DFT (r2SCAN) gives orthorhombic MgCd2Se2S (Cmc2_1, orthorhombic) a lattice thermal conductivity along a at 300 K by the Boltzmann equation in r2SCAN of 4.23 W/(m K), a lattice thermal conductivity along b at 300 K by the Boltzmann equation in r2SCAN of 4.65 W/(m K), a lattice thermal conductivity along c at 300 K by the Boltzmann equation in r2SCAN of 4.89 W/(m K), a free path beyond which half of the heat is carried at 300 K by the Boltzmann equation in r2SCAN of 174.4 nm, a mean lattice thermal conductivity with one isotope of each element at 300 K by the Boltzmann equation in r2SCAN of 4.68 W/(m K) and a share of the heat-carrying phonons' scattering that is by four-phonon collisions at 300 K by the Boltzmann equation in r2SCAN of 17.8 %.
DFT (r2SCAN) gives monoclinic Mg2Ge2As3P (C2, monoclinic) a density-of-states mass of the electrons of 0.21 mₑ, a density-of-states mass of the holes of 0.41 mₑ, an electrons' least distance to the next band, among the states near their edge of 0.05 eV, an electron mass in the lightest direction of 0.20 mₑ, an electron mass in the heaviest direction of 0.23 mₑ and a distance from the electrons' edge to the other spin's of 0.00 eV.
Boltzmann equation in the hybrid HSE06 predicts that rhombohedral GaAlAsP (R3m, rhombohedral) (temperature: 300) has a mean lattice thermal conductivity at 300 K by the Boltzmann equation in HSE06 of 48.19 W/(m K), a lattice thermal conductivity in HSE06 at 300 K in the worst direction of 39.99 W/(m K), a ratio of the lattice thermal conductivity in HSE06 at 300 K in the best direction to that in the worst of 1.31, a mean width of the phonons, as a share of their frequency, in HSE06 at 300 K of 0.4 % and a share of the lattice thermal conductivity that is tunnelling between modes at 300 K by the Boltzmann equation in HSE06 of 0.19 %.
fully quasi-harmonic phonons in HSE06 (with r²SCAN's k-mesh correction) predicts that ilmenite-type magnesium metagermanate has a mean linear thermal expansion at 300 K in the full quasi-harmonic approximation by HSE06 of 7.5 10⁻⁶/K. Measurements on it find a linear thermal expansion coefficient of 7.77 10⁻⁶/K (333 K, X-ray powder diffraction).